Simulation summary

The neutral Ge_Ga defect (5-fold site) in Ba2Ga3GeZn4 (C222, no. 21) (30-atom cell, μ_i = μ_i(pure element)) was studied in PET-MAD-S 1.6 (machine-learned potential), where its formation enthalpy equals -0.26 eV.

The Al_In defect in InMg2NbRh4 (P4/mmm, no. 123) (1 of 4 replaced) was studied in PET-OMat-S (machine-learned potential), where its substitution energy E_sub equals -1.01 eV.

Within r2SCAN+SOC, the (100) facet of InLa5Se4 (I4/m, no. 87) (9.7 Å thick film) is found to have a density of electronic states g(E) within roughly 0.2 eV on either side of the Fermi level of 0.547 states/eV per atom.

The (110) facet of In2Ir (Fm-3m, no. 225) (11.2 Å thick film) was studied in PET-OMat-S (machine-learned potential), where its specific surface energy equals 0.92 J/m2.

LiMnZrS4 (Imma) was studied in LDA, where its largest atomic spin magnetic moment equals 3.654 μ_B.

The Ge_Nb defect in 2H-NbS2 (P6_3/mmc, no. 194) (1 of 8 replaced) was studied in rVV10, where its density of electronic states g(E) within roughly 0.4 eV on either side of the Fermi level equals 0.662 states/eV per atom.

A nanosheet of BiSb3Se4Te2 (Cm, no. 8) (1L) was studied in r2SCAN+D3(BJ)-ATM, where its ionisation energy equals 5.73 eV.

Within GGA-PBEsol, the neutral V_Na defect (next to 2 Cl and 4 H) in Cl4HNa5 (I4/mmm, no. 139) (30-atom supercell) is found to have a net μ_spin per cell of 1 μ_B and a largest atomic spin magnetic moment of 0.856 μ_B.

The (110) facet of GdRhSi (Pnma, no. 62) (7.3 Å thick film) was studied in HISS, where its work function equals 3.54 eV.

Within PET-OMat-S (machine-learned potential), CFeN2 (P6_3/mmc, no. 194) (remark: not the ground state) is found to have an atomic volume of 10.6 Å3/atom. As measured, it has a volume of 10.87 Å³/atom (293 K, diffraction).

Within r2SCAN+rVV10, the neutral Ga_P defect (next to 3 B) in B3GaN2P2 (Cm, no. 8) (32-atom supercell) is found to have a mean outward NN displacement Δr around the defect of 0.127 Å and a displacement d_max of the most displaced host atom of 0.206 Å.

Within SOGGA11, Ca2HfO4 (Pbam) is found to have an atomic volume of 13.7 Å3/atom.

Within HSE, the (001) surface of RhAg8 (I4/mmm) (8.1 Å film) (remark: doubtful) is found to have a density of electronic states g(E) within roughly 0.2 eV on either side of the Fermi level of 0.226 states/eV per atom.

Within AM05, Ca2Ge3Pd4Sc (P-4m2, no. 115) is found to have a density of electronic states g(E) within roughly 0.4 eV on either side of the Fermi level of 0.583 states/eV per atom.

Within r²SCAN, the (001) facet of NbTa5W6 (Immm, no. 71) (6.8 Å thick film) is found to have a density of electronic states g(E) within roughly 0.2 eV on either side of the Fermi level of 0.885 states/eV per atom.

The Cd_Ca defect (6-fold site) in double perovskite Ca3O6Te (1 of 12 replaced) was studied in HSE, where its theoretical largest eigenvalue gap in the neighborhood of the Fermi level equals 4.930 eV and its theoretical E_LUMO − E_HOMO equals 4.930 eV.

Within r²SCAN, In4GaPSb4 (Cm) is found to have a shortest nearest-neighbor distance of 2.569 Å.

The (110) facet of CuIrPdTi (F-43m, no. 216) (4.3 Å thick film) was studied in SevenNet-l3i5 (machine-learned potential) (remark: doubtful: the cells may differ in a second way, such as a distortion that only some of them made, so their differences needn't come from the stated change), where its specific surface energy equals 1.29 J/m2.

Within HSE, Bi2LaSb2 (Cmcm, no. 63) (remark: doubtful: it includes the strain energy of another functional's geometry) is found to have an enthalpy of formation of -0.50 eV/atom.

Heusler InPd2Sc (Fm-3m, no. 225) was studied in HSE, where its density of electronic states g(E) within roughly 0.2 eV on either side of the Fermi level equals 0.396 states/eV per atom and its average Fermi velocity equals 8.129 10⁵ m/s.

Within r²SCAN, a neutral Ar interstitial in Ba4Cu3O6Se (Im-3m) (28-atom cell) is found to have a density of electronic states g(E) within roughly 0.4 eV on either side of the Fermi level of 0.166 states/eV per atom.

Within BEEF-vdW, the neutral V_Cu defect in Al4CuRh3 (Pmmm, no. 47) (32-atom cell, μ_i = μ_i(pure element)) is found to have a formation enthalpy of 0.49 eV.

Within rev-vdW-DF2, ClLiO2 (P4_2/ncm, no. 138) is found to have a theoretical minimum direct band gap of 2.429 eV.

Within r2SCAN+rVV10, a neutral Mo vacancy (next to 2 S, 1 Se and 3 Te) in Mo4S2Se3Te3 (P1) (24-atom cell, from the pure elements) is found to have a formation enthalpy of 4.07 eV.